Simulation summary

HSE predicts that ThOCl2 in P63/mmc has a calculated bandgap energy of 5.05 eV. GGA-PBE predicts that AlCuTi in Cmcm has a calculated bandgap energy of 0.00 eV. HSE gives InSiSe3 in R-3 a calculated bandgap energy of 1.68 eV. r2SCAN+rVV10 gives PON in Ima2 a calculated bandgap energy of 5.82 eV. r²SCAN predicts that YMn2PdO6 in Cmmm has a calculated bandgap energy of 0.00 eV. GW (G0W0@HSE06) gives PdNaKF4 in Pmmm a calculated bandgap energy of 5.48 eV. HSE predicts that FeCa3O4 in R-3m has a calculated bandgap energy of 3.18 eV. HSE gives perite BiPbO2Cl a calculated bandgap energy of 3.16 eV. As measured, BiPbO2Cl (Cmcm) has an optical gap of 2.45 eV (at an unstated temperature, by diffuse reflectance, on a powder). an optimally tuned hybrid gives Co3Mg4Ca4H19 in R3 a calculated bandgap energy of 1.53 eV. HSEsol gives KHgP in P-6m2 a calculated bandgap energy of 0.00 eV. HSE gives NiRb2F6 in Fm-3m a calculated bandgap energy of 4.66 eV. HSE gives RbSb in P2_1/c a calculated bandgap energy of 1.20 eV. Experiment gives RbSb (P212121) a band gap of 0.88 eV. GGA-PBE predicts that Nd5Sb3 in P6_3/mcm (remark: 4f levels left out) has a calculated bandgap energy of 0.00 eV. HSE gives In3KS4 in Cm a calculated bandgap energy of 2.39 eV. r2SCANh predicts that Be2ZnLi2Se4 in P-4m2 has a calculated bandgap energy of 3.36 eV. HSE predicts that K5Te3 in I4/m has a calculated bandgap energy of 0.85 eV. HSE gives B6P in R-3m a calculated bandgap energy of 3.21 eV. In the lab, B6P (R-3m) shows a band gap of 3.35 eV. r²SCAN predicts that anatase-type ZrO2 in I4_1/amd has a calculated bandgap energy of 4.49 eV. Experimentally, ZrO2 (phase not stated) has a band gap of 5.8 eV (gate oxide). r²SCAN predicts that MnSrGeSi in I-4m2 has a calculated bandgap energy of 0.00 eV. HSE predicts that RbBF4 in R3m has a calculated bandgap energy of 10.17 eV. r²SCAN gives CuLu2PS2 in C2/m a calculated bandgap energy of 0.44 eV. HSE gives Mg3BN3 in P4/mmm a calculated bandgap energy of 1.26 eV. GW (G0W0@HSE06) predicts that Ba4SbCl5 in Immm has a calculated bandgap energy of 2.82 eV. GW (G0W0@r2SCAN) predicts that SnBa4S5 in I4 has a calculated bandgap energy of 3.13 eV.